[HSE06] SrO (strontium oxide) in P42/mnm, #136 (remark: doubtful: two programs disagree under PBEsol): formation energy = -2.6 eV/atom [measured: SrO (Fm-3m): formation enthalpy = -592 kJ/mol (298 K, Kubaschewski thermochemical tables)]
[HSE06] MoN4Sc3 in P2/c, #13 (remark: doubtful: it includes the strain energy of another functional's geometry): formation energy = -1.7 eV/atom